Simulation summary

tungsten diarsenide in C2/m was studied in PBEsol, where its volume equals 16.7 Å^3/atom.
Cu<sub>2</sub>CdGeTeS<sub>3</sub> in Cm was studied in r2SCAN+rVV10, where its volume equals 21.5 Å^3/atom.
hexagonal zinc monosulfide was studied in r2SCAN, where its volume equals 19.6 Å^3/atom. As measured, it has a volume of 19.81 Å³/atom (diffraction).
Co5Ni3Pt7 in I4mm was studied in r2SCAN, where its volume equals 13.1 Å^3/atom.
Within r2SCAN, SmPd6Ge4 in P-6m2 is found to have a volume of 16.5 Å^3/atom.
Ti<sub>2</sub>IrGa<sub>2</sub> in I4/mmm was studied in r2SCAN, where its volume equals 15.5 Å^3/atom.
Within PBEsol, ZrW3Re4N12 in C2/m is found to have a volume of 11.0 Å^3/atom.
ScTaGe in I4/mmm was studied in r2SCAN, where its volume equals 18.9 Å^3/atom.
Within PBEsol, scandium digermanide in Cmcm is found to have a volume of 17.8 Å^3/atom.
NaTlAgMgSbSe<sub>4</sub> in R3m was studied in r2SCAN+rVV10, where its volume equals 25.5 Å^3/atom.
Sr<sub>8</sub>Bi<sub>3</sub>SbTe<sub>2</sub> in C2 was studied in r2SCAN+rVV10, where its volume equals 36.0 Å^3/atom.
Within r2SCAN, Nb<sub>2</sub>PbB<sub>3</sub> in Cmmm is found to have a volume of 14.1 Å^3/atom.
Ba<sub>3</sub>GaSb<sub>3</sub> in Cmce was studied in r2SCAN+rVV10, where its volume equals 38.3 Å^3/atom.
LaRuSnH in Pnma was studied in r2SCAN, where its volume equals 18.4 Å^3/atom.
Within r2SCAN, La<sub>3</sub>NiAlO<sub>7</sub> in P6<sub>3</sub> is found to have a volume of 13.8 Å^3/atom.
Within r2SCAN, Tl2BaLa2O7 in P42/mnm is found to have a volume of 16.4 Å^3/atom.
Within r2SCANh, Ca<sub>2</sub>LaSbO<sub>6</sub> in P2<sub>1</sub>/c is found to have a volume of 13.9 Å^3/atom.
W<sub>5</sub>Re<sub>2</sub>Ge<sub>2</sub> in I4/mmm was studied in r2SCAN, where its volume equals 15.3 Å^3/atom.
Sr<sub>2</sub>InO<sub>3</sub>Cl in P4/nmm was studied in r2SCAN+rVV10, where its volume equals 17.2 Å^3/atom.
Within r2SCAN, Mn<sub>2</sub>TiO<sub>6</sub> in P4<sub>2</sub>/mnm is found to have a volume of 9.6 Å^3/atom.
Within r2SCAN, NaPtRhO<sub>4</sub> in P2/m (treated as non-magnetic) is found to have a volume of 12.6 Å^3/atom.
Within r2SCAN, Mg<sub>6</sub>Hf<sub>13</sub>N<sub>19</sub> in R-3 is found to have a volume of 11.3 Å^3/atom.
Within r2SCAN, BaCu<sub>9</sub>Al<sub>4</sub> in I4/mcm is found to have a volume of 14.8 Å^3/atom.
Zn<sub>3</sub>WN<sub>4</sub> in Pbca was studied in r2SCAN, where its volume equals 12.4 Å^3/atom.